First-principles data

Q: What does r2SCAN give for Al3SbBr6 [P21]?
A: The calculated direct gap Eg^dir is 3.80 eV.

Task: estimate the HSE06 result for InRe3N6 [P6322].
Answer: calculated direct gap Eg^dir 1.12 eV and calculated band gap with SOC 1.08 eV

Task: estimate the HSE06 result for HfSe2O6 [Pa-3, cubic].
Answer: calculated direct gap Eg^dir 6.11 eV

Task: estimate the HSE06 result for Nb2ZnPb3O9 [Cm, monoclinic].
Answer: calculated direct gap Eg^dir 3.68 eV and calculated band gap with SOC 3.42 eV

Task: estimate the r2SCAN result for NbRuO4 [Pbcn, orthorhombic].
Answer: calculated direct gap Eg^dir 0.21 eV

Task: estimate the HSE06 result for Ac4BaP4S [I4/m, tetragonal].
Answer: calculated direct gap Eg^dir 1.04 eV and calculated band gap with SOC 0.78 eV

Task: estimate the HSE06 result for CuGe2N3 [Cmc21, orthorhombic].
Answer: calculated direct gap Eg^dir 1.63 eV and calculated band gap with SOC 1.41 eV

Task: estimate the r2SCAN result for Al2CuO4 spinel.
Answer: calculated direct gap Eg^dir 0.48 eV

Q: What does HSE06 give for ZnBaAsF [P4/nmm, tetragonal]?
A: The calculated direct gap Eg^dir is 1.00 eV and the calculated band gap with SOC is 0.89 eV.

Task: estimate the HSE06 result for MoWSe2S2 [P-6m2, hexagonal].
Answer: calculated direct gap Eg^dir 0.88 eV and calculated band gap with SOC 0.59 eV
Experimentally, MoWSe2S2 (alloy, P63/mmc) has an optical gap of 1.74 eV (nanostructure, UV-Vis absorbance).

Q: What does HSE06 give for Si2C3N6 [R-3c, rhombohedral]?
A: The calculated direct gap Eg^dir is 4.77 eV, the mass per unit volume is 1.02 g cm⁻³ and the decomposition energy ΔEd (compound minus competing phases) is 393 meV atom⁻¹.

Task: estimate the HSE06 result for Li2SrMo6Se6S2 [P1].
Answer: calculated direct gap Eg^dir 2.11 eV